Calculated properties

- SrAlSiN3 (P21), (100) surface, atoms: as cut: r2SCAN meta-GGA depth of the valence band maximum below the vacuum level in semilocal DFT 4.34 eV, electron affinity at the semilocal level 0.44 eV
- monoclinic RhCs4O5 (P21/m, no. 11): HSE06 hybrid DFT theoretical band gap E_g 1.30 eV
- (10-17) rhombohedral Cu4SrAs2 surface (R-3m, no. 166): r2SCAN meta-GGA vacuum work function 4.06 eV
- TeO3 (R-3c): r2SCAN meta-GGA ε_∞ (polaron model input) 4.50, static dielectric constant used in the polaron calculation 12.5, average LO phonon energy 70 meV
- (1 0 0) cubic InY3O surface (Pm-3m, no. 221): r2SCAN meta-GGA r2SCAN molecular adsorption energy of H2 -0.32 eV
- tetragonal indium(II) oxide (I4/mmm, no. 139): DD-RSH-CAM with spin-orbit coupling theoretical band gap E_g 2.34 eV
- tetragonal Si3As4 (I-42m, no. 121): DD-r2SCANH with spin-orbit coupling theoretical band gap E_g 0.61 eV
- Mg4Ag5In (P4/mmm), (111) surface: r2SCAN meta-GGA E_surf 0.88 J/m2
- rhombohedral magnesium carbodiimide (R-3m, no. 166): r2SCAN+rVV10 lowest hole effective mass in any crystal direction 1.40 m0, largest principal effective mass of holes 1.66 m0, magnitude of the exchange splitting of the valence band edge 0.00 eV, splitting between the top two valence bands at the VBM 0.00 eV
- Ca3Mn2Ir2O12 (P1): r2SCAN meta-GGA ρ 6.34 g/cm3, formation energy with respect to competing phases 103 meV per atom, cohesive energy of the solid 5.18 eV/atom, electronic DOS g(E_F) 0.22 per eV per atom
- rhombohedral titanium(IV) selenide (R-3m, no. 166): r2SCAN+rVV10 volume 24.2 Å³ per atom [experiment: TiSe2 (P-3m1): volume = 21.80 Å³/atom (diffraction)]
- (21-34) rhombohedral IrY3O6 surface (R-3, no. 148): r2SCAN meta-GGA E_surf 1.42 J/m2
- sulvanite-type Cu3VTe4 (P-43m): r2SCAN meta-GGA formation energy per atom -0.31 eV/atom
- MgNi4O8 (R-3m): r2SCAN+U frequency of the softest optical mode at the Brillouin-zone center 182 cm-1
- orthorhombic Ga2InN3 (Cmc21, no. 36): r2SCAN+rVV10 volume 12.5 Å³ per atom
- rhombohedral WBa16Ge16Si15 (R3, no. 146): r2SCAN meta-GGA ρ 5.11 g/cm3, formation energy with respect to competing phases 117 meV per atom, cohesive energy of the solid 4.03 eV/atom
- Mn2FeSn3 (Cmmm): r2SCAN meta-GGA largest site-resolved magnetic moment 3.32 μ_B, μ_0M_s 0.00 T, spin polarization ratio at the Fermi energy (absolute value) 0.00 %, energetic preference for ferromagnetism over the lowest-lying alternative ordering -8 meV per magnetic atom
- tetragonal Mo2TaO6 (P42/mnm, no. 136): HSE06 hybrid DFT theoretical band gap E_g 1.05 eV
- hexagonal Al8AuAg7O16 (P-6m2, no. 187), carriers: electrons: HSE06 hybrid DFT m_e* (HSE06, lightest direction) 0.30 m0, m_e* (HSE06, heaviest direction) 1.36 m0, assured HSE06 electron DOS effective mass 0.79 m0, electron Fermi-surface complexity factor calculated with the HSE06 hybrid functional 1.5, assured HSE06 conduction-band complexity factor 1.5, smallest HSE06 direct gap between the first and second conduction bands near the band edge 0.77 eV
- D019 InNi3: r2SCAN+rVV10 ρ 9.64 g/cm3, formation energy with respect to competing phases 40 meV per atom, cohesive energy of the solid 4.41 eV/atom, electronic DOS g(E_F) 0.66 per eV per atom
- SrPt3Cu2 (P6/mmm): DFT (PBEsol) rigidity modulus 70 GPa, E-modulus 183 GPa
- ilmenite-type VCuO3 (R-3, no. 148): r2SCAN meta-GGA magnetic moment 0.00 Bohr magnetons per atom
- SiAs4Se8 (F-43m), (100) surface: r2SCAN meta-GGA (remark: on (100), next to Se) energy of dissociatively adsorbed H2 with adjacent fragments, using the r²SCAN functional 1.58 eV
- tetragonal Cu2LiPSe4 (I-42m, no. 121): r2SCAN+rVV10 ρ 4.78 g/cm3, formation energy with respect to competing phases 15 meV per atom, cohesive energy of the solid 3.46 eV/atom
- rhombohedral calcium magnesium dioxide (R-3m, no. 166): r2SCAN meta-GGA magnetic moment 0.00 Bohr magnetons per atom
- monoclinic Ni2GeSi (P21/m, no. 11), F_i defect: r2SCAN meta-GGA lattice volume expansion due to a single fluorine interstitial 16.4 Å^3, net spin moment change of the simulation cell after inserting one fluorine atom 0.00 μ_B
- CuMg2GaTe4 (I-42m): r2SCAN+rVV10 magnetic moment 0.00 Bohr magnetons per atom
- orthorhombic Rh6VTi5 (Immm, no. 71): r2SCAN meta-GGA ρ 8.61 g/cm3, formation energy with respect to competing phases -2 meV per atom, cohesive energy of the solid 5.84 eV/atom, electronic DOS g(E_F) 0.59 per eV per atom
- orthorhombic CdSr2As2 (Cmc21, no. 36), neutral V_Cd defect, Cd-rich: r2SCAN meta-GGA E_f 2.28 eV
- tetragonal Ni4ScH4 (I4/m, no. 87): r2SCAN meta-GGA volume 7.6 Å³ per atom
- pyrargyrite Ag3SbS3 (R3c): r2SCAN+rVV10 volume 21.9 Å³ per atom [experiment: volume = 21.91 Å³/atom (diffraction)]
- (1 1 0) cubic AlIn7Sb8 surface (F-43m, no. 216): RPBE (remark: on the In3AlSb4 side of (110), nearest to Al, at a higher saddle than the lowest, with the bond at 1.35 Å) RPBE transition-state energy for CO2 dissociation 1.98 eV